Simulation summary

compound; symmetry; case; theory; remark; result; lab value
CoPdFe6Pt2Ni6; Cm; -; PBEsol; -; magnetization M 1.41 μB per atom; -
Hf5Zn4Al; P4/mmm; -; r²SCAN; -; atomic volume 17.8 Å3/atom; -
TlAsP2S6; P2_1; fixed TlSbP2S6 cell; PBEsol; -; electron effective mass m* 0.46 m₀; -
Ni3PO7; R3m; -; r²SCAN; "not the ground state; doubtful"; calculated electronic band gap 0.00 eV; -
Ta2Nb2Ni5; Immm; -; SCAN+rVV10; -; N(E) within ~0.2 eV of EF 0.921 states/eV per atom; -
CuAlTe2; I-42d; (001)-plane biaxial strain: +3%, cell clamped out of plane; PET-OMAD-S (machine-learned potential); -; "elastic strain energy 16.80 meV per atom; average of the two in-plane principal stresses (tension taken as positive) 3.112 GPa"; -
Ni3Pd2Al; C2/m; -; PBEsol+DMFT; -; "maximum dynamically screened moment of a d shell in the paramagnetic state 0.328 μB; maximum instantaneous local moment of a d shell 1.018 μB; mass enhancement m*/m 2.005"; -
SnCdZn2O4; P3m1; -; r2SCAN+rVV10; doubtful: it includes the strain energy of another functional's geometry; formation energy -1.32 eV/atom; -
TiPtS2Se2; Pm; -; HSE12s; -; calculated minimum direct energy gap 0.982 eV; -
MnP-type MoAs; Pnma; (001) biaxial strain, ε = +2%; PBEsol; -; calculated electronic band gap 0.00 eV; -
ordered Sr0.5Ca0.5Se2; C2/m; -; PBEsol; -; "unit cell dimension a 7.724 Å; b lattice parameter 5.591 Å; unit-cell parameter c 7.638 Å; density 4.472 g/cc; avg. NN distance rNN 2.774 Å"; -
Ti2CrRuN4; P-6m2; -; r²SCAN; -; formation energy -0.72 eV/atom; -
NbCoPb; P-62m; -; r²SCAN; doubtful: it includes the strain energy of another functional's geometry; formation energy 0.31 eV/atom; -
RbKH2S2O6; P1; -1.5% strain applied along the [001] axis; HSE06; -; calculated electronic band gap 6.44 eV; -
La4InGa3O12; P-1; -; PBEsol; -; atomic volume 12.3 Å3/atom; -
MgSnO3; R32; -; PBEsol; without LO-TO splitting; highest-frequency Γ mode without LO–TO splitting 636 cm⁻¹; -
Nb3W2; C2/m; -; PET-OMat-S (machine-learned potential); -; formation energy -0.02 eV/atom; -
RuCoNi; P3m1; -; PBEsol+DMFT; -; "maximum dynamically screened moment of a d shell in the paramagnetic state 1.068 μB; maximum instantaneous local moment of a d shell 1.700 μB; mass enhancement m*/m 2.232"; -
PuS; P6_3/mmc; NiAs-type starting geometry; HSEsol; -; calculated electronic band gap 0.00 eV; PuS (Fm-3m): band gap 0.24 eV
Ti2In3; Fdd2; -; PBEsol; -; formation energy -0.12 eV/atom; -
NbSn2Se4Te2; P3m1; -; HSE06+D3(BJ); -; N(E) within ~0.2 eV of EF 0.278 states/eV per atom; -
MgMnSe2; P4/mmm; -; PBEsol; not the ground state; "N(E) within ~0.4 eV of EF 0.261 states/eV per atom; spin polarization around the Fermi energy 1.42 %; highest spin moment of any atom 4.220 μB; magnetocrystalline anisotropy per atom (positive favours an easy axis over an easy plane) -0.007 meV per atom; MAE per unit volume (positive for easy-axis anisotropy) -0.055 MJ/m³; mL (most magnetic element) 0.016 μB"; -
AlB2-type CrB2; P6/mmm; +1% uniaxial strain along [0001]; LDA; -; "N(E) within ~0.4 eV of EF 0.673 states/eV per atom; highest spin moment of any atom 1.425 μB"; unstrained CrB2 (hexagonal C32 (AlB2-type), P6/mmm): ordered moment 0.5 μB (single crystal, for Cr, neutron scattering)
SrO; P6_3/mmc; -; AM05; -; "Hill shear modulus 26.01 GPa; Hill-averaged Young's modulus 69.67 GPa; energy relative to the rock-salt phase 55.02 meV per atom; transverse sound velocity vt of the polycrystalline aggregate 2.466 km/s; θD from elastic constants 303.1 K"; "SrO (Fm-3m): shear modulus 58.7 GPa (300 K, Hill average of single-crystal elastic constants); SrO (cubic, Fm-3m): Young's modulus 143 GPa (polycrystal, 293 K); SrO (rock salt, Fm-3m): transverse speed of sound 3.435 km/s (single crystal, 298 K, Hill average from single-crystal constants, ultrasonic pulse), Debye temperature 437.8 K (298 K, from elastic constants, Hill average of single-crystal elastic constants, ultrasonic pulse)"
RbKSc2S4; P-6m2; -; r²SCAN; -; calculated minimum direct energy gap 2.921 eV; -
Ni8Zn; I4/mmm; +1% strain applied along the [110] axis; PBEsol+DMFT; -; "maximum dynamically screened moment of a d shell in the paramagnetic state 0.275 μB; maximum instantaneous local moment of a d shell 1.023 μB; mass enhancement m*/m 2.144"; -
MoPt2Al4; R-3m; fixed CrPt2Al4 cell; MACE-MPA-0 (machine-learned potential); -; "elastic modulus C44 85.36 GPa; Poisson's ratio (Voigt–Reuss–Hill average) 0.301; isotropic aggregate VP 5.757 km/s; transverse sound velocity vt of the polycrystalline aggregate 3.070 km/s; θD from elastic constants 409.9 K"; -
Li3UO4; Cmmm; -; HSE06; doubtful: it includes the strain energy of another functional's geometry; relative energy vs. I4/mmm ordering 63.75 meV per atom; -
C4H8N10O8; P-1; P = 3 GPa; r2SCAN+D3(BJ); -; "unit cell dimension a 5.606 Å; b lattice parameter 7.002 Å; unit-cell parameter c 7.656 Å; density 2.117 g/cc; avg. NN distance rNN 1.195 Å; minimum first-shell distance around C 1.310 Å"; C4H8N10O8 (P-1): a = 5.769, b = 7.321, c = 8.406 Å (single crystal, 296 K, single-crystal X-ray diffraction, on the paper's own axes)
PtPd2NiGe4; Pm; +4.5% strain applied along the [001] axis; WC; -; atomic volume 15.7 Å3/atom; -
La4GeAsSe2; Cmmm; -; r²SCAN; -; "N(E) within ~0.4 eV of EF 0.321 states/eV per atom; relative energy vs. P2/m ordering 9.982 meV per atom"; -
Ga2Al4N3As3; Cm; +1% strain applied along the [010] axis; r²SCAN; -; "unit cell dimension a 18.57 Å; b lattice parameter 3.569 Å; unit-cell parameter c 6.142 Å; density 4.429 g/cc; avg. NN distance rNN 2.063 Å; minimum first-shell distance around As 2.306 Å"; -